hexagonal SnCaBa [P-62m, hexagonal] by DFT (r2SCAN) -> density 4.28 g/cm3, signed distance to the hull of all other phases (positive above) 46 meV/atom, cohesive energy per atom 3.24 eV per atom, DOS(E_F) 0.01 per eV per atom
rhombohedral Sc2O3 (scandia) [R-3c, rhombohedral] by DFT (PBE) -> density 3.85 g/cm3, cohesive energy per atom 7.03 eV per atom [measured: Sc2O3 (D5_3, Ia-3): density 3.89 g/cm³; Sc2O3 (Ia-3): cohesive energy 7.03 eV per atom (with the zero-point motion left in, extrapolated to 0 K, from enthalpies of formation and atomisation)]
tetragonal TaCsN2Br6 [I-4m2, tetragonal] by r2SCAN+rVV10 -> density 4.49 g/cm3, signed distance to the hull of all other phases (positive above) 12 meV/atom, cohesive energy per atom 3.85 eV per atom
orthorhombic BiSI (bismuth sulfide iodide) [Pnma, orthorhombic] by DFT (PBE) -> density 5.80 g/cm3, signed distance to the hull of all other phases (positive above) 1 meV/atom, cohesive energy per atom 2.72 eV per atom [measured: density 6.87 g/cm³ (298 K, X-ray)]